DFT results

| Crystal | Symmetry | System | Method | Remark | Result | lab value |
|---|---|---|---|---|---|---|
| ZrRhSb | F-43m | - | r²SCAN | - | polycrystalline Poisson's ratio ν (Hill average) 0.299; longitudinal sound speed in the polycrystalline material 5.354 km/s; polycrystalline transverse sound velocity 2.869 km/s; elastic-constant Debye temperature TD 346.7 K | - |
| silicon | - | - | HSE06 | - | calculated band gap 1.18 eV | band gap = 1.11 eV (diamond, 298 K) |
| CsK3Se2 | P-4m2 | - | PBEsol | without LO-TO splitting | maximum zone-center phonon frequency (no LO-TO splitting) 134 cm⁻¹ | - |
| RhClBr2 | C2/m | - | DD-PBE0 | - | calculated band gap 2.91 eV | - |
| zinc(II) selenide | R3m, No. 160 | - | PBEsol0 | - | calculated min. direct gap 2.980 eV | ZnSe (F-43m): band gap = 2.58 eV (298 K, direct) |
| PbMg₃Se₂Te₂ | Amm2, No. 38 | - | LDA | - | calculated band gap 1.56 eV | - |
| AgMgAlTe₃ | Cm, No. 8 | - | PBEsol | - | V/N 31.1 Å3/atom | - |
| Zn₂HgO₃ | C2/m, No. 12 | - | CAM-B3LYP+SOC | - | V/N 12.2 Å3/atom | - |
| PdRuF₆ | R3̄, No. 148 | (0001) in-plane biaxial strain of -0.5% | PBEsol | without LO-TO splitting | maximum zone-center phonon frequency (no LO-TO splitting) 556 cm⁻¹ | - |
| Ca2Pt5AuAl4 | Cmmm | +1.5% uniaxial strain along [001] | HSE12 | - | V/N 18.0 Å3/atom | - |
| SrMgPt2Sn | I-4m2 | - | PBEsol | - | intrinsic resistivity at 300 K 13.6 μΩ cm | - |
| gallium(III) arsenide | - | sheared by +2.25% between the [001] and [110] axes | r²SCAN+SOC | - | calculated min. direct gap 0.790 eV | unstrained GaAs (F-43m): band gap = 1.42 eV (300 K, bulk) |
| ordered Ge₀.₂₅Si₀.₇₅O₂ | C2/m, No. 12 | - | r²SCAN | - | G_VRH 204.3 GPa; E_Hill 498.4 GPa; polycrystalline Poisson's ratio ν (Hill average) 0.220; longitudinal sound speed in the polycrystalline material 10.86 km/s; polycrystalline transverse sound velocity 6.505 km/s | - |
| magnesium tantalate | P4₂/mnm, No. 136 | ε_biax = +3% in the (001) plane, all other strains zero | RS-DDH | - | calculated band gap 4.72 eV | MgTa2O6 (P42/mnm): optical gap = 4.28 eV (at an unstated temperature, from the absorption edge in transmission, on a single crystal) |
| Y₃Zr₂N₄ | P3̄m1, No. 164 | - | PBEsol | - | electronic density of states near the Fermi level (within about 0.2 eV) 0.428 states/eV per atom; C11 314.6 GPa; C12 85.74 GPa; C13 70.67 GPa; C33 260.0 GPa; C44 -8.06 GPa | - |
| ordered Al₁.₅Ga₀.₅S₃ | P1, No. 1 | - | PBEsol | - | hole effective mass (harmonic mean over directions) 1.387 mₑ; G_VRH 24.07 GPa; E_Hill 58.29 GPa; highest phonon frequency at q = 0 for the cell used in the calculation 493.7 cm⁻¹; ΔH_mix relative to Ga₂S₃ (Cc) and Al₂S₃ (Cc) 1.959 meV atom⁻¹; polycrystalline Poisson's ratio ν (Hill average) 0.211 | - |
| ordered Al₀.₂₅Ga₀.₇₅Se₂ | P1, No. 1 | - | rVV10 | - | hole effective mass (harmonic mean over directions) 1.062 mₑ; G_VRH 12.08 GPa; E_Hill 30.94 GPa; highest phonon frequency at q = 0 for the cell used in the calculation 390.4 cm⁻¹; ΔH_mix relative to GaSe₂ (P1̄) and AlSe₂ (P1̄) 1.105 meV atom⁻¹; polycrystalline Poisson's ratio ν (Hill average) 0.281 | - |
| H₄SnP₂F₂ | C2/m, No. 12 | ε_biax = -3% in the (001) plane, all other strains zero | DD-PBE0 | - | calculated band gap 2.95 eV | - |
| ordered Ba₀.₅Sr₁.₅BiInS₅ | Cm, No. 8 | - | PET-OMat-S+D3(BJ) (machine-learned potential) | - | polycrystalline transverse sound velocity 2.192 km/s; elastic-constant Debye temperature TD 248.0 K | - |
| ordered Cs₀.₅Rb₁.₅TlAgTe₂ | Pm, No. 6 | same cell size and shape as CsRb₃Tl₂In₂Te₄ | HSE06 | - | calculated min. direct gap 1.869 eV | - |
| BaOsAsO₆ | P312, No. 149 | - | r²SCAN | not the ground state | V/N 14.5 Å3/atom | - |
| Pt₂Al₃ | P3̄m1, No. 164 | - | r²SCAN | - | V/N 15.9 Å3/atom | - |
| CoTiNi₂N | P4/mmm, No. 123 | same cell size and shape as CoPtNi₂N | MACE-MPA-0 (machine-learned potential) | - | highest phonon frequency at q = 0 for the cell used in the calculation 523.0 cm⁻¹ | - |
| Mo₂IrRh | P4/mmm, No. 123 | - | BLYP | - | electronic density of states near the Fermi level (within about 0.4 eV) 0.656 states/eV per atom | - |